Calculated properties

When B6P in R-3m (+1.2% biaxial strain in the (0001) plane) is calculated with PET-OMat-S (machine-learned potential), the volume is 8.9 Å³/atom.
When rhombohedral VMo₂B₆ in R3̄m is calculated with PBEsol, the volume is 8.3 Å³/atom.
We ran PBEsol on hcp Sc (pressure: 6 GPa) and found that its volume is 21.6 Å³/atom. Experimentally, Sc (P63/mmc) at ambient pressure has a volume of 24.97 Å³/atom (diffraction).
When cubic LuZnSn in F4̄3m is calculated with PBEsol, the volume is 22.2 Å³/atom.